{"compound": "Zr2IrPtCu2Al2", "space_group": "P-4m2", "method": "r2SCAN+rVV10", "average volume per atom [A^3/atom]": 15.6}
{"compound": "SrBiO2Br", "space_group": "No. 11", "expt.": "SrBiO2Br (Cmcm): volume = 20.88 Å³/atom (diffraction)", "method": "r²SCAN", "average volume per atom [A^3/atom]": 23.2}
{"compound": "VMoCu10", "space_group": "No. 12", "method": "PBEsol", "average volume per atom [A^3/atom]": 12.1}
{"compound": "scheelite-type EuMoO4", "method": "PET-OMat-S (machine-learned potential)", "average volume per atom [A^3/atom]": 14.5}